Computed values

formula; space group; system; theory; remark; result; lab value
Mg3Cd; P63/mmc; -; r²SCAN+D3; -; volume 20.8 Å³/atom; -
cubic silicon nitride; -; -; revPBE+D3; -; computed least direct gap 3.55 eV; band gap 4.8 eV (cubic spinel, powder, soft X-ray absorption and emission spectroscopy)
inverse spinel CuFe2O4; Imma; -; HSE06+D3; D3 may have made this false; volume 10.3 Å³/atom; -
tetragonal Ag5 Cs1 Te3; No. 136; -; revPBE; -; computed least direct gap 0.17 eV; -
Tl2BiP2S7; C2/c; -; MS2; -; volume 26.4 Å³/atom; volume 25.30 Å³/atom (175 K, diffraction)
alpha-cesium chloride; -; geometry from r2SCAN plus rVV10 nonlocal correlation; HSE06 with spin-orbit coupling; -; computed band gap 6.58 eV; band gap 8.3 eV
CsCl-type LuIr; -; -; PET-OMat (a learned potential that was trained on PBE), at its own relaxed structure and not DFT's; -; formation energy -0.97 eV/atom; formation enthalpy -171 kJ/mol (298 K, high temperature calorimetry)
Cr2O3; R-3c; -; GGA-PBEsol; -; "isotropic shear modulus 97.0 GPa; isotropic Young's modulus 254 GPa; isotropic Poisson's ratio 0.308; elastic constant C11 306 GPa; elastic constant C12 139 GPa; elastic constant C13 192 GPa"; shear modulus 123.2 GPa (α-Al2O3 type (trigonal), single crystal, 293 K, Hill average, ultrasonic pulse), Young's modulus 314 GPa (experimental value quoted through Pina et al.), Poisson's ratio 0.276 (α-Al2O3 type (trigonal), single crystal, 293 K, Hill average, ultrasonic pulse), C11 374 GPa (eskolaite, 298 K), C12 148 GPa (eskolaite, 298 K), C13 175 GPa (eskolaite, 298 K)
zinc-blende ZnS; F-43m; -; OFR2; -; "isotropic shear modulus 34.1 GPa; isotropic Young's modulus 89.2 GPa; isotropic Poisson's ratio 0.309; elastic constant C11 105 GPa; elastic constant C12 64.0 GPa; elastic constant C13 64.0 GPa"; shear modulus 32.3 GPa (sphalerite), Young's modulus 87.6 GPa, Poisson's ratio 0.32 (polycrystal, 298 K, multispectral grade, vapor deposited), C11 102.9 GPa (sphalerite, single crystal), C12 65.3 GPa (zincblende, 300 K)
Heusler Co2TiSi; -; -; GGA-PBE; -; spin moment of Ti 0.01 μB; -
rhombohedral C2 Ca1 K2 O6; No. 166; -; AM05, Reuss's bound, as under hydrostatic pressure; -; bulk modulus 36 GPa; bulk modulus 46.9 GPa (single crystal, 295 K, single-crystal and powder synchrotron XRD in a diamond anvil cell)
full-Heusler Ni2HfSn; No. 225; -; GGA-PBEsol; -; "longitudinal speed of sound 4.59 km/s; transverse speed of sound 2.15 km/s; Debye temperature 288 K"; Debye temperature 280 K (Heusler)
gray arsenic; No. 166; -; MS2; -; bulk modulus 50 GPa; bulk modulus 59 GPa
cubic BaZrO3; Pm-3m; -; LDA; of the electrons alone, at long wavelengths; "refractive index 2.22; birefringence 0.000"; -
FeB-type thorium monosilicide; -; -; HSEsol; -; volume 23.8 Å³/atom; volume 24.08 Å³/atom (diffraction)
orthorhombic lithium metasilicate; No. 36; -; r²SCANh; -; "lattice constant a 9.334 Å; lattice constant b 5.351 Å; lattice constant c 4.651 Å"; a = 9.394, b = 5.404, c = 4.649 Å (298 K, diffraction, on the paper's own axes)
spinel germanium nitride; -; -; revPBE; -; "isotropic shear modulus 153 GPa; isotropic Young's modulus 367 GPa; isotropic Poisson's ratio 0.199; elastic constant C11 333 GPa; elastic constant C12 138 GPa; elastic constant C13 138 GPa"; shear modulus 188 GPa (laser ultrasonics)
Mn5Si3-type Zr5Si3; No. 193; -; r²SCAN0; -; formation energy -0.94 eV/atom; formation enthalpy -0.794 eV/atom
tetragonal dimolybdenum nitride; -; -; MS2; -; magnetic moment 0.00 μB/atom; -
C14 ZrAl2; P63/mmc; -; r²SCAN+rVV10; -; "lattice constant a 5.274 Å; lattice constant c 8.714 Å"; a = 5.282, c = 8.748 Å (Zn2Mg type)
orthorhombic yttrium orthoferrite; No. 62; -; BLYP; -; highest phonon at Γ with LO-TO splitting 530 cm⁻¹; -
B11 TiAu; No. 129; -; HSE06; -; volume 16.7 Å³/atom; TiAu (Pm-3m): volume 17.23 Å³/atom (diffraction)
Ni3Sn4; C2/m; -; rVV10; -; bulk modulus 93 GPa; -
monoclinic calcium metavanadate; No. 12; -; GGA-PBE; it relaxed far from the starting structure; volume 15.6 Å³/atom; -
tetragonal lanthanum oxybromide; No. 129; -; GGA-PBEsol; -; computed band gap 3.57 eV; optical gap 5.35 eV (powder, diffuse reflectance edge)
CsCl-type TlBr; Pm-3m; -; vdW-DF3-opt2; -; computed band gap 1.75 eV; band gap 2.68 eV
wurtzite-stannite copper cadmium germanium sulfide; No. 31; -; OFR2; -; "lattice constant a 7.657 Å; lattice constant b 6.503 Å; lattice constant c 6.263 Å"; a = 7.705 Å (powder X-ray diffraction, on the paper's own axes)
monoclinic aluminium iodide; No. 14; -; PBE+D3; -; volume 40.4 Å³/atom; volume 41.17 Å³/atom (diffraction)
Ni2MnIn; Fm-3m; on the r2SCAN structure; RPA; from α-Mn and fcc In; formation energy -0.22 eV/atom; formation enthalpy -97.99 kJ/mol (298 K, direct reaction calorimetry)
BaMgF4; Cmc21; -; r²SCAN; -; "lattice constant a 4.119 Å; lattice constant b 14.456 Å; lattice constant c 5.811 Å"; a = 4.126, b = 14.518, c = 5.821 Å (orthorhombic BaZnF4 type, single crystal, Cmc21 setting, single-crystal diffraction data from literature, on the paper's own axes)
GdB6; Pm-3m; -; r²SCAN; -; bulk modulus 178 GPa; bulk modulus 190 GPa (single crystal, 298 K, X-ray compression)
rhombohedral Ag1 Bi1 P2 Se6; No. 148; -; PBE0; -; computed least direct gap 3.09 eV; smallest direct gap 1.67 eV (at 20 K, by thermoreflectance, on a thin flake)